First-principles data

We ran r2SCAN on cubic intermetallic Nb₃CrRu₄ (Im-3m, cubic) (remark: without LO-TO splitting) and found that its highest Γ-point phonon frequency is 249 cm-1.
When rhombohedral ordered AlP₀.₇₅As₀.₂₅ (R3m, rhombohedral) (under 4 GPa pressure) is calculated with r2SCAN, the average volume per atom is 20.2 Å³/atom.
When B6C (Cmcm) is measured, the volume is 8.21 Å³/atom (diffraction). We ran rev-vdW-DF2 on B6C (R-3m) and found that its average volume per atom is 7.7 Å³/atom.
We ran PBEsol on AlYPd2 (P4/mmm) (remark: doubtful) and found that its electronic density of states near the Fermi level (within about 0.2 eV) is 0.507 states/eV per atom and its Fermi velocity averaged over the Fermi surface is 5.332 10⁵ m/s.
When tetragonal hafnium zirconium vanadium nitride Hf₂ZrVN₄ (P4mm, tetragonal) (in the Hf₂ZrTiN₄ lattice) is calculated with HISS, the net magnetic moment μ is 0.31 μB per atom.
We ran rev-vdW-DF2 on monoclinic calcium gold phosphide CaAu₂P (Cm, monoclinic) and found that its electronic density of states near the Fermi level (within about 0.2 eV) is 0.428 states/eV per atom and its Fermi velocity averaged over the Fermi surface is 4.357 10⁵ m/s.
When tetragonal intermetallic Pd₂Ag₂Zn (I4/mmm, tetragonal) is calculated with WC, the computed bandgap energy is 0.00 eV.
We ran PBEsol on cubic ordered Al₀.₇₅In₀.₂₅Te (Pm-3m, cubic) and found that its electronic density of states near the Fermi level (within about 0.4 eV) is 0.385 states/eV per atom, its maximum phonon frequency at Γ (simulation cell) is 156.5 cm-1 and its ΔH_mix relative to InTe (Fm-3m) and AlTe (Fm-3m) is 30.36 meV/atom.
When ScZrCo2 (Cmmm) is calculated with r2SCAN (remark: doubtful: two programs disagree under PBEsol), the net magnetic moment μ is 0.30 μB per atom.
Experimentally, SeO3 (P-421c) has a volume of 15.32 Å³/atom (diffraction). We ran TM on hexagonal SeO₃ (P6₃22, hexagonal) and found that its average volume per atom is 9.3 Å³/atom.
When rhombohedral cesium sodium lithium phosphide CsNaLiP (R3m, rhombohedral) is calculated with PBEsol, the elastic tensor component C44 is 2.16 GPa and the VRH Poisson's ratio is 0.303.
When cubic intermetallic HfCuZn₂ (F-43m, cubic) is calculated with HSE12, the lowest ω_opt(Γ) (< 0 if imaginary) is 146.1 cm-1.
We ran PET-OMAD-S (machine-learned potential) on tetragonal Al₄C₂SSe (I-4, tetragonal) and found that its elastic tensor component C44 is 89.47 GPa, its VRH Poisson's ratio is 0.257, its longitudinal wave speed cL in a polycrystal is 7.774 km s⁻¹, its transverse acoustic velocity vT in polycrystalline form is 4.445 km s⁻¹ and its θD^el is 586.0 K.
We ran vdW-DF3-opt1 on hexagonal rubidium cadmium phosphide RbCdP (P6₃/mmc, hexagonal) and found that its K0 is 33 GPa.
When tetragonal ordered MgSe₀.₅Te₀.₅ (I-42d, tetragonal) (under 4.5 GPa pressure) is calculated with revTPSS, the average volume per atom is 27.4 Å³/atom.
In experiments on unstrained HfO2 (phase not stated), the band gap is 5.8 eV (approximate value). We ran HSE06 on HfO2 (P42/nmc) (+1.8% shear strain between [001] and [110]) and found that its computed bandgap energy is 6.35 eV.